DFT results

Calculations on guanajuatite (Bi2Se3) (ε_biax = -1.5% in the (001) plane) with r2SCAN meta-GGA yield a longest Se bond length in the first coordination shell of 3.204 Å and a (001) out-of-plane strain of 0.999 %.
With PET-OMat-S (machine-learned potential), we obtain for tetragonal Cd2CoPtN (space group P4/mmm) an E_f of 0.18 eV/atom.
With DFT (PBEsol), we obtain for Be2CuScTe4 (space group Ama2) a hole effective mass (harmonic mean over directions) of 0.862 m0 and an energy difference ΔE with respect to the I-42m ordered configuration of 9.181 meV atom⁻¹.
Calculations on rhombohedral Pt2AgIn4 (space group R-3m) with MACE-MPA-0 (machine-learned potential) yield a lowest optical phonon frequency at Γ (imaginary shown as negative) of 46.78 cm-1.
With HSE06 hybrid DFT, we obtain for tetragonal CaFeNiSi2 (space group I-4m2) (ε_biax = -2% in the (001) plane) a density of states within about 0.2 eV of the Fermi energy of 0.238 states/eV per atom, an energy difference ΔE with respect to the unstrained lattice of 10.63 meV atom⁻¹ and a mean in-plane stress (negative in compression) of -5.801 GPa.
Calculations on Anh-B (Mg14Si5O24) (+2% biaxial strain in (001), no Poisson relaxation) with HSE06 hybrid DFT yield a theoretical VBM–CBM gap of 6.37 eV.
Calculations on rhombohedral LiGeP (space group R3m) with TPSS yield an effective mass of electrons of 0.29 m0.
When YAl3B4O12 (R32) at ambient pressure is measured, the refractive index is 1.6869 (at 1064 nm, along c). With HSE06+BSE, we obtain for huntite-type YAl3B4O12 (under 8 GPa) a binding energy of the lowest zero-momentum exciton of 1.392 eV, a lowest bright exciton energy of 6.492 eV and a n_BSE(589 nm) of 1.821.
With r2SCAN+SOC, we obtain for L10 AuCu a density of states within about 0.2 eV of the Fermi energy of 0.302 states/eV per atom and an average band velocity magnitude at EF of 10.84 10⁵ m/s.
With WC, we obtain for tetragonal MnRu2Al3 (space group P4/mmm) a theoretical VBM–CBM gap of 0.00 eV.
With DFT-LDA, we obtain for IrCo2Cu2Al (space group Imm2) (at 12 GPa) a density of states within about 0.2 eV of the Fermi energy of 1.141 states/eV per atom, a near-EF spin polarization of -48.44 % and a highest spin magnetic moment among all atomic sites of 0.935 μ_B.
With r2SCAN meta-GGA, we obtain for orthorhombic InAl7As8 (space group Pmm2) an atomic volume of 23.5 Å3/atom.
Calculations on rhombohedral Mg2ZrPbO6 (space group R3) with DFT (PBEsol) yield a theoretical direct band gap of 2.391 eV.
With M06-HF, we obtain for PbCdF4 (space group P4/mmm) a theoretical direct band gap of 12.38 eV.
With DFT (PBEsol), we obtain for tetragonal YMn2Co2 (space group I4/mmm) (ε_biax = -0.5% in the (110) plane) (remark: doubtful) an atomic volume of 14.4 Å3/atom.
Calculations on rhombohedral Li2CaAg2As2 (space group R-3m) (under uniaxial strain of -0.75% in the [0001] direction) with r2SCAN meta-GGA yield a density of states within about 0.2 eV of the Fermi energy of 0.067 states/eV per atom, an energy difference ΔE with respect to the unstrained lattice of 0.321 meV atom⁻¹ and an applied uniaxial stress (σ > 0 for tension) of -0.619 GPa.
Calculations on monoclinic Cd4HgO5 (space group C2/m) (ε_biax = +3.6% in the (001) plane) with r2SCAN meta-GGA yield a theoretical VBM–CBM gap of 0.00 eV.
With r2SCAN+D3(BJ), we obtain for orthorhombic CuAgCdSiSe2Te2 (space group Ama2) (remark: doubtful: it includes the strain energy of another functional's geometry) an E_f of -0.28 eV/atom.
Calculations on tetragonal Ti3FePdNi3 (space group P4mm) (at the lattice parameters of Mn3FePdNi3) with PBEsol+DMFT yield a maximum long-time d-shell magnetic moment in the paramagnetic phase of 2.465 μ_B and a largest instantaneous d-shell magnetic moment of 2.692 μ_B.
With rev-vdW-DF2, we obtain for triclinic Ta2In2O2BrCl7 (space group P1) (remark: doubtful) an effective mass of electrons of 0.84 m0.
In the lab, V3Au (Pm-3m) shows a volume of 15.57 Å³/atom (diffraction). With DFT-LDA, we obtain for A15 V3Au an atomic volume of 13.6 Å3/atom.
Calculations on Ir3RuO8 (space group R-3) with PBEsol+DMFT yield a maximum long-time d-shell magnetic moment in the paramagnetic phase of 0.411 μ_B, a largest instantaneous d-shell magnetic moment of 1.518 μ_B and an effective mass enhancement of 1.123.
With r2SCAN meta-GGA, we obtain for tetragonal MnAgIn2Te4 (space group I-42m) an E_f of -0.37 eV/atom.
Calculations on Ag2SnCl6 (space group R-3) (-1% biaxial strain in the (0001) plane) with PET-OMAD-S+D3(BJ) (machine-learned potential) yield an energy difference ΔE with respect to the unstrained lattice of 0.882 meV atom⁻¹ and a mean in-plane stress (negative in compression) of -0.628 GPa.
With DFT (PBEsol), we obtain for hexagonal Mg7Tl (space group P-6m2) a density of states within about 0.2 eV of the Fermi energy of 0.408 states/eV per atom.
Calculations on Fe2TlS2 (space group I4/mmm) with HSE06 hybrid DFT (remark: doubtful: it includes the strain energy of another functional's geometry) yield an E_f of 0.18 eV/atom.
With HLE16, we obtain for Al3GaGe4Se4 (space group R-3m) a hole effective mass (harmonic mean over directions) of 0.224 m0.
With MACE-MPA-0 (machine-learned potential), we obtain for rhombohedral Ni4Ga3Ge (space group R3) a compression modulus of 150 GPa.
With DFT (PBEsol), we obtain for orthorhombic Cu2ZnZrSe4 (space group Ama2) an E_f of -0.63 eV/atom.
Calculations on tetragonal LaCuAuGa2 (space group I-4m2) with HSE06 hybrid DFT yield an atomic volume of 20.0 Å3/atom.
With LAK, we obtain for monoclinic Pt2Pd2GeSi3 (space group Pm) (remark: doubtful: it includes the strain energy of another functional's geometry) an E_f of -0.42 eV/atom.
With DFT (PBEsol), we obtain for hexagonal In3CuAl3Ge2 (space group P-62m) an atomic volume of 19.0 Å3/atom.